Simulation summary

We ran DFT (PBEsol) on nitratine (NaNO3) [R-3c] and found that its CBM effective mass is 2.36 mₑ.
When cerussite (lead carbonate) [Pnma, orthorhombic] ((001) in-plane biaxial strain of -1%) is calculated with DFT (PBE), the CBM effective mass is 0.65 mₑ.
We ran DFT (PBE) on HFeSe2 [Pnnm, orthorhombic] ((001) in-plane biaxial strain of -2%) and found that its volume is 13.9 Å^3/atom.
When kotoite (Mg3B2O6) ((010) in-plane biaxial strain of -3%) is calculated with PET-OMat-S (machine-learned potential), the volume is 9.2 Å^3/atom. Experiment gives unstrained Mg3B2O6 (Pnnm) a volume of 9.29 Å³/atom (diffraction).